Lattice constant a, by material and method

LuFe2 (Fd-3m)
- experiment: 7.222 Å (C15 Cu2Mg type)
- experiment: 7.217 Å (MgCu2 type)
- experiment: 7.218 Å (MgCu2 type)
- experiment: 7.215 Å (MgCu2 type)
- calculated, GGA-PBEsol: 7.009 Å

stannite Cu2ZnSiTe4
- experiment: 5.972 Å (tetragonal)
- experiment: 5.961 Å (tetragonal)
- calculated, HSE06 hybrid DFT: 5.993 Å
- calculated, r2SCAN meta-GGA: 5.978 Å
- calculated, GGA-PBEsol: 5.949 Å

KMo6S8 (R-3)
- experiment: 9.24 Å (rhombohedral, hexagonal axes)
- calculated, r2SCAN meta-GGA: 9.335 Å

2H-BaCoO3 (P63/mmc)
- experiment: 5.645 Å (powder)
- experiment: 5.652 Å (hexagonal)
- experiment: 5.65 Å (powder X-ray diffraction)
- calculated, GGA-PBEsol: 5.626 Å
- calculated, r2SCAN meta-GGA: 5.657 Å

NdOI (P4/nmm)
- experiment: 4.051 Å
- calculated, PBE+D3(BJ): 4.044 Å
- calculated, GGA-PBEsol: 4.004 Å
- calculated, rVV10: 4.103 Å

LaNi2Ge2 (I4/mmm)
- experiment: 4.186 Å (ThCr2Si2-type body-centred tetragonal, 300 K, powder XRD)
- experiment: 4.187 Å (CeAl2Ga2 type)
- calculated, r2SCAN meta-GGA: 4.185 Å
- calculated, GGA-PBE: 4.216 Å
- calculated, GGA-PBEsol: 4.157 Å

RbYS2 (R-3m)
- experiment: 4.044 Å (X-ray diffraction)
- experiment: 4.044 Å (302 K, diffraction)
- calculated, GGA-PBE: 4.077 Å
- calculated, r2SCAN meta-GGA: 4.066 Å
- calculated, GGA-PBEsol: 4.018 Å

TiFe6Ge6 (P6/mmm)
- experiment: 5.024 Å (Fe3Mn4Ge6 type, polycrystal, X-ray diffraction)
- experiment: 4.998 Å (2 K, powder neutron diffraction)
- experiment: 5.027 Å (powder X-ray diffraction)
- experiment: 5.012 Å (diffraction)
- calculated, GGA-PBE: 5.023 Å